DFT results

crystal & space group & experimental value & theory & average volume per atom [Å³ per atom] \\
\hline
K$_2$EuBe$_2$F$_8$ & R$\bar{3}$m, rhombohedral & - & DFT (r2SCAN) & 13.1 \\
Cs$_3$Bi$_2$NpSe$_6$ & C2/m, monoclinic & - & r²SCAN+rVV10 & 33.7 \\
LaCu$_3$Si & I4mm, tetragonal & - & DFT (r2SCAN) & 17.1 \\
Yb3PbO & Pm-3m & volume = 22.94 Å³/atom (diffraction) & DFT (r2SCAN) & 22.0 \\
K$_4$NaNp$_3$O$_{12}$ & Im$\bar{3}$m, cubic & - & DFT (r2SCAN) & 15.7 \\
K$_3$Sc$_2$VSe$_6$ & C2/m, monoclinic & - & r²SCAN+rVV10 & 24.9 \\
Sc$_2$Se & C2/m, monoclinic & - & DFT (r2SCAN) & 20.8 \\
Fe$_2$Zn & Cmcm, orthorhombic & - & DFT (r2SCAN) & 12.1 \\
Pd$_4$Cu$_3$As$_2$ & P$\bar{3}$m1, trigonal & - & DFT (r2SCAN) & 14.1 \\
ScAu$_2$Al$_4$ & Pnma, orthorhombic & - & DFT (r2SCAN) & 17.5 \\
Tl$_3$WF$_7$ & R3m, rhombohedral & - & r²SCAN+U & 18.6 \\
SrPbBr$_2$F$_2$ & P4mm, tetragonal & - & DFT (r2SCAN) & 22.2 \\
Ca$_3$Pd$_2$Zn$_9$ & Immm, orthorhombic & - & DFT (r2SCAN) & 18.0 \\
Rh3B & Cmcm & - & DFT (r2SCAN) & 12.0 \\
CsCr(NH$_3$)$_6$(ClO$_4$)$_2$Cl$_2$ & R$\bar{3}$, rhombohedral & - & r²SCAN+U+rVV10 & 10.8 \\
AgGa$_4$Sn & C2/m, monoclinic & - & DFT (r2SCAN) & 20.7 \\
thallous dihydrogen phosphate & P$\bar{1}$, triclinic & volume = 13.03 Å³/atom (210 K, diffraction) & DFT (r2SCAN) & 13.1 \\
Cs$_3$AuGe$_4$ & Pmmn, orthorhombic & volume = 35.69 Å³/atom (diffraction) & DFT (r2SCAN) & 36.8 \\
Pd$_9$PtAu$_2$ & P4/mmm, tetragonal & - & DFT (r2SCAN) & 15.4 \\
KTbS$_2$ & R$\bar{3}$m, rhombohedral & volume = 25.94 Å³/atom (295 K, diffraction) & r²SCAN+rVV10 & 25.6 \\
tetrachloro(2,2'-bipyridine)platinum(IV) & P$\bar{1}$, triclinic & volume = 12.78 Å³/atom (150 K, diffraction) & r²SCAN+rVV10 & 12.3 \\
LaRhCuAl$_2$ & P4/nmm, tetragonal & - & DFT (r2SCAN) & 18.7 \\
ThCoGa & P$\bar{6}$2m, hexagonal & - & DFT (r2SCAN) & 18.5 \\
Na2ZnSi2S6 & Cc & - & DFT (r2SCAN) & 22.3 \\